First-principles data

PET-OMat-S+D3(BJ) (machine-learned potential) gives Cd2SeTe in R3m (+1.2% biaxial strain in the (0001) plane) a strain energy E_s of 2.032 meV atom⁻¹ and a half-trace of the in-plane stress tensor (compression negative) of 0.867 GPa.
PBE+D3(BJ) predicts that trigonal VSnSe4 in P-3m1, no. 164 (+1.5% [11-20] uniaxial strain) has a net spin moment of 0.19 Bohr magnetons per atom.
HSEsol gives BaAgAs in P63/mmc (+3% biaxial strain in the (10-10) plane) a calculated smallest valence-to-conduction band gap at the same k-point of 0.267 eV.
PBE gives hexagonal K3Mo2Cl9 in P6_3/mmc, no. 194 ((0001) biaxial strain, ε_∥ = +3.6%, ε_⊥ = 0) a net spin moment of 0.29 Bohr magnetons per atom.
rev-vdW-DF2 gives trigonal SnSi3C2Ge2 in P3m1, no. 156 a unit cell dimension a of 3.186 angstrom, a lattice constant c of 14.93 angstrom, a crystallographic density D_x of 4.709 g/cm³ and a mean distance to the closest neighbouring atom of 2.094 angstrom.
r2SCAN+rVV10 predicts that trigonal TiSn2S3Se3 in P3m1, no. 156 ((0001) in-plane biaxial strain of +0.8%) has an electron effective mass m* of 0.84 mₑ.
MEAM (force field) gives Fe4CoNi in Amm2 a mean atomic volume of 11.6 A^3/atom.
PBE+D3(BJ) predicts that trigonal MoTaS3Se in P3m1, no. 156 has a DOS near E_F (about ±0.2 eV) of 0.410 states/eV per atom.
Measurements on CdSe (P63mc) find a volume of 28.05 Å³/atom (diffraction). PBEsol gives wurtzite CdSe a mean atomic volume of 28.2 A^3/atom.
LDA predicts that tetragonal Hf3ZrO8 in P-4m2, no. 115 ((001) biaxial strain, ε_∥ = +2.4%, ε_⊥ = 0) has an electron effective mass m* of 0.83 mₑ.
PET-OMat-S (machine-learned potential) predicts that tetragonal Fe2Pt3Ni3 in P4mm, no. 99 has a mean atomic volume of 13.0 A^3/atom.
r2SCAN+D3(BJ)-ATM gives triclinic Y2Ga2AlInN6 in P1, no. 1 (ordering with P1 symmetry, 43% of pairs unlike) an energy relative to the P1 ordering with 71% unlike pairs of 0.639 meV atom⁻¹.
PBE+D3(BJ) predicts that monoclinic PbSiI6 in C2, no. 5 has a mean atomic volume of 39.2 A^3/atom.
PET-OMAD-S (machine-learned potential) gives trigonal Ga2PAs in P3m1, no. 156 ((0001) in-plane biaxial strain of -1.5%) a strain energy E_s of 5.336 meV atom⁻¹ and a half-trace of the in-plane stress tensor (compression negative) of -2.713 GPa.
HSE03 predicts that a two-dimensional crystal of BiInTe3 has a calculated band gap of 0.90 eV.
PET-MAD-S 1.6+D3(BJ) (machine-learned potential) gives SnC in R3m (-0.75% biaxial strain in the (0001) plane) a mean atomic volume of 15.7 A^3/atom.
PBEsol predicts that ZrTi3Si3Ge in Pm has a DOS near E_F (about ±0.2 eV) of 0.362 states/eV per atom.
MACE-MPA-0 (machine-learned potential) gives monoclinic CsGeBrI2 in Cm, no. 8 a shear modulus (VRH average) of 5.32 GPa, a Young's modulus E in the Hill approximation of 13.79 GPa, a VRH Poisson's ratio of 0.295, an isotropic aggregate V_P of 2.129 km s⁻¹, an aggregate shear-wave velocity V_S of 1.147 km s⁻¹ and a Debye temperature (elastic) of 107.8 K.
MACE-MPA-0 (machine-learned potential) predicts that cubic BaCd3S4 in Pm-3m, no. 221 has a mean atomic volume of 24.5 A^3/atom.
PBEsol predicts that a sheet of PtS2 (on the lattice of PtSe2) (remark: without LO-TO splitting) has a highest phonon wavenumber at q = 0 (without LO–TO splitting) of 318 cm-1.
LDA gives monoclinic Ti2NbVO8 in C2/m, no. 12 (P = 6 GPa) a mean atomic volume of 10.1 A^3/atom.
PBE gives HgCd in R-3m a calculated band gap of 0.00 eV.
r2SCAN predicts that trigonal WSiC2 in P3m1, no. 156 has a lowest zone-centre optic mode frequency (negative when imaginary) of 63.60 cm-1.
r2SCAN+D3(BJ) gives rhombohedral ScCuO2 a total (electronic + ionic) dielectric constant of 12.2.
Experiment gives Co2SiO4 (Pnma) a volume of 10.51 Å³/atom (55 K, diffraction). rigid-ion Morse (force field) predicts that cubic Co2SiO4 in Fd-3m, no. 227 has a mean atomic volume of 9.7 A^3/atom.
r2SCAN predicts that trigonal PbZnSSe in P3m1, no. 156 (remark: doubtful) has a m_h* (harmonic average over directions) of 0.611 mₑ.
In the lab, CdTe (zincblende, F-43m) shows a Poisson's ratio of 0.41, a longitudinal speed of sound of 3.4 km/s (300 K), a transverse speed of sound of 1.7 km/s (300 K) and a Debye temperature of 160 K (calorimetric, low-temperature limit). r2SCAN gives rock-salt CdTe a C44 of 19.44 GPa, a VRH Poisson's ratio of 0.317, an isotropic aggregate V_P of 3.445 km s⁻¹, an aggregate shear-wave velocity V_S of 1.785 km s⁻¹ and a Debye temperature (elastic) of 195.3 K.
PBEsol predicts that monoclinic ScTiCu2 in Pm, no. 6 (at the lattice parameters of ScZrCu2) has a mean distance to the closest neighbouring atom of 2.599 angstrom and a mean distance d_avg of the 7 nearest atoms from the Ti site of 2.722 angstrom.
SevenNet-0 (machine-learned potential) gives hexagonal CaPd5 in P6/mmm, no. 191 ((0001) in-plane biaxial strain of +1.6%) a lowest zone-centre optic mode frequency (negative when imaginary) of -38.62 cm-1.
PBEsol gives cubic CrSi2 in Fm-3m, no. 225 a net spin moment of 0.79 Bohr magnetons per atom.
LDA predicts that monoclinic Ag3Cu3Sn2 in Pm, no. 6 ((001) in-plane biaxial strain of +2.4%) has a DOS near E_F (about ±0.2 eV) of 0.257 states/eV per atom.
PBEsol gives monoclinic SnSiO4 in P2, no. 3 (-1.5% [100] uniaxial strain) a unit cell dimension a of 5.653 angstrom, a lattice parameter b of 5.321 angstrom, a lattice constant c of 8.434 angstrom, a crystallographic density D_x of 4.182 g/cm³, a mean distance to the closest neighbouring atom of 1.718 angstrom and a shortest bond length from Si to its first coordination sphere of 1.625 angstrom.